Calculated properties

* rock-salt potassium iodide: DFT (PBEsol) shear modulus (Hill average) 6.11 GPa, Young's modulus (Hill average) 15.70 GPa, elastic constant C11 29.64 GPa, elastic constant C12 3.46 GPa, elastic constant C44 3.46 GPa; vs measured: shear modulus 6 GPa, Young's modulus 14 GPa, C11 27.5 GPa (NaCl type, single crystal, 298 K), C12 4.5 GPa (cubic, single crystal, 300 K), C44 3.68 GPa (NaCl structure, single crystal, 4.2 K, adiabatic)
* TaMo [P4/nmm], 4 + 4 superlattice: DFT (PBEsol) resistivity from phonons at 300 K (in the basal plane) 7.611 μΩ cm, resistivity from phonons at 300 K (along c) 13.10 μΩ cm, electron-phonon coupling constant λ 0.444, electrons' mean free path at 300 K 9.751 nm
* cubic LiPdAl₂ [No. 225]: DFT (r2SCAN) calculated band gap 0.0 eV
* AlB2-type niobium diboride [No. 191], +2% uniaxial strain along [11-20]: DFT (r2SCAN) lowest optical phonon at the zone centre (negative if imaginary) 402.4 cm⁻¹, electron-phonon coupling constant λ 0.775, electrons' mean free path at 300 K 6.873 nm; vs measured: unstrained NbB2 (P6/mmm): electron–phonon coupling constant 0.36 (polycrystal, by McMillan's formula, McMillan formula from calorimetric Tc and Debye temperature)
* orthorhombic SrCa₃Zn₂N₄ [No. 38]: DFT (PBEsol) formation energy -0.7 eV/atom
* tetragonal WIr₂Ag [No. 123]: PET-MAD-S 1.6 (machine-learned potential) elastic constant C44 114.2 GPa, Poisson's ratio (Hill average) 0.304, longitudinal speed of sound in a polycrystal 4.130 km/s, transverse speed of sound in a polycrystal 2.192 km/s, elastic Debye temperature 293.2 K
* orthorhombic TiTaCu₂ [No. 47]: DFT (r2SCAN) (remark: without LO-TO splitting) highest zone-center phonon frequency 275 cm-1
* rutile rhodium dioxide, -4.5% biaxial strain in the (110) plane: DFT (r2SCAN) volume 10 Å³/atom
* NiAs-type PtSb: DFT (PBEsol) resistivity times mean free path, ρλ (mean over directions) 10.52 10⁻¹⁶ Ω m², resistivity times mean free path, ρλ (in the basal plane) 10.16 10⁻¹⁶ Ω m², resistivity times mean free path, ρλ (along c) 11.34 10⁻¹⁶ Ω m², Poisson's ratio (Hill average) 0.385, longitudinal speed of sound in a polycrystal 3.841 km/s, transverse speed of sound in a polycrystal 1.662 km/s
* cubic MoAu₃ [No. 225]: DFT (PBE) (remark: not the ground state; doubtful) density of states within about 0.4 eV of the Fermi level 0.976 states/eV per atom, spin polarisation near the Fermi level 38.72 %
* HfSiC2 [P3m1], +2% uniaxial strain along [1-100]: HSE06@PBE calculated smallest direct gap 2.312 eV
* A15 V₃Ge: DFT (LDA) density of states within about 0.2 eV of the Fermi level 1.489 states/eV per atom